compound	symmetry	system	method	remark	result	experiment
KBiF4	R-3m	-	GGA-PBEsol	-	lowest optical phonon at the zone centre (negative if imaginary) 69.19 cm⁻¹	-
Ag5Cl3I2	Immm	+3% biaxial strain in the (001) plane, other dimensions held	GFN1-xTB (tight binding)	doubtful	hole mass (harmonic mean over directions) 0.682 m_e	-
AgCuSn2	Pnnm	-	TPSS	doubtful: it includes the strain energy of another functional's geometry	formation energy 0.0 eV per atom	-
rhombohedral Ga2PSb	No. 166	at the lattice parameters of In2PSb	GGA-PBEsol	-	mean distance to the nearest neighbour 2.778 Å; mean distance from the Ga site to its 6 nearest neighbours 2.899 Å	-
Pb2CuO3	Immm	-	GGA-PBE	-	density of states within about 0.2 eV of the Fermi level 0.150 states/eV per atom	-
monoclinic Ni5S8	No. 12	biaxially strained by -2% in the (001) plane	MACE-MPA-0 (machine-learned potential)	-	volume 15 Å³ per atom	-
hexagonal ZrHfN2	No. 187	-	GGA-PBEsol	-	density of states within about 0.2 eV of the Fermi level 0.273 states/eV per atom	-
rhombohedral Hf3Si3N8	No. 146	ε_[0001] = +0.75%, uniaxial	HSE06@PBE	-	computed band gap 4.0 eV	-
orthorhombic ZrTi3Si4	No. 47	-	PET-OMAD-S (machine-learned potential)	-	volume 15 Å³ per atom	-
Au3Cu	Pm-3m	-	LDA	-	volume 16 Å³ per atom	volume = 15.58 Å³/atom (diffraction)
CuAu-ordered AlGaAs2	No. 115	-	RPBE+D3	-	lowest optical phonon at the zone centre (negative if imaginary) 83.64 cm⁻¹	-
Ag3Cu3Sn2	R3m	-	r²SCAN	-	density of states within about 0.2 eV of the Fermi level 0.212 states/eV per atom	-
orthorhombic Cr4O5	No. 63	-	GGA-PBE	doubtful	largest spin moment on one atom 2.989 μB	-
TaMo3S6Se2	Pm	-	BLYP	doubtful	density of states within about 0.4 eV of the Fermi level 0.258 states/eV per atom	-
tetragonal GaAgSeTe	No. 123	-	GGA-PBE	-	formation energy -0.2 eV per atom	-
orthorhombic In2SbAs	No. 25	-	GGA-PBE	-	formation energy -0.2 eV per atom	-